Simulation summary

## (1 0 0)-oriented NiIrSi₂ surface (Pmn2₁), film 3.4 angstroms in thickness
DFT (r2SCAN) results
electronic density of states near the Fermi level (within about 0.2 eV): 0.665 states/eV per atom

## (0 0 1)-oriented rocksalt LaP surface, film 15.1 angstroms in thickness
DFT-PBEsol results
vacuum work function: 3.5 eV

## (0 1 0)-oriented KNa₂Cl₃ surface (Immm), film 11.8 angstroms in thickness
DFT-PBEsol results
ionization energy: 6.4 eV

## (1 0 1)-oriented TaP₄ surface (P4/mmm), film 5.4 angstroms in thickness
DFT-PBEsol results
electronic density of states near the Fermi level (within about 0.2 eV): 0.453 states/eV per atom

## TaNbCo₆ (Fm-3m), zirconium-on-tantalum substitution, sublattice concentration 1/4
DFT-PBEsol results
substitutional energy: 0.4 eV

## (0 0 1)-oriented rocksalt HfC surface (Fm-3m), film 7.0 angstroms in thickness
DFT-PBE results
surface energy: 1.8 J/m²
expt.: HfC (phase not stated): mean surface energy = 2.13 J/m² (1723 K, multiphase equilibrium)

## CdHg₄Te₅ (I-4m2)
PBEsol+D3 results
remark: without LO-TO splitting
highest phonon wavenumber at q = 0 (without LO–TO splitting): 164 cm⁻¹
expt.: Hg0.8Cd0.2Te (alloy, F-43m): highest zone-centre phonon = 154.2 cm⁻¹ (film, 30 K, far-infrared reflectivity)

## α-MoSi2 (I4/mmm), (001) surface, 11.8 Å film
WC results
remark: doubtful: it includes the strain energy of another functional's geometry
surface energy: 2.5 J/m²

## LaNiBN (P4/nmm), S substituting for N, 25% S
DFT-PBEsol results
remark: doubtful
cell parameter along the c axis: 7.395 angstrom

## α-Si₃N₄, aluminum-on-silicon substitution (site 1 of 2), sublattice concentration 1/12
DFT-PBEsol results
lattice constant a: 7.835 angstrom
cell parameter along the c axis: 5.641 angstrom
⟨d⟩ from the doped site to its 4 NNs: 1.839 angstrom
volumetric strain based on volume per atom: 1.547 %

## (1 0 0)-oriented Li₂GeO₃ surface (Cmc2₁), film 4.8 angstroms in thickness
PBE+D3 results
electron affinity (EA): 2.5 eV

## rock-salt CsBr (Fm-3m), (001) surface, 7.2 Å film
hybrid DFT (HSE06) results
ionization energy: 6.4 eV
expt.: CsBr (Pm-3m): ionisation energy = 7.29 eV (photoelectric threshold)

## rocksalt InN (Fm-3m)
DFT-PBEsol results
mean atomic volume: 13 Å^3/atom
expt.: InN (P63mc): volume = 15.39 Å³/atom (diffraction)

## (1 1 1)-oriented Cu3Au-type Ag₃Au surface, film 9.6 angstroms in thickness
EAM (force field) results
surface energy: 0.9 J/m²

## Mn₆AlGaC₂ (Fm-3m)
DFT (r2SCAN) results
net spin moment: 1.9 μB per atom

## Bi₂Sb₂S₃Te₃ (Cm)
PBE+D3(BJ) results
remark: doubtful: the gap is so narrow that the bands may be crossed or inverted
calculated E_g: 0.1 eV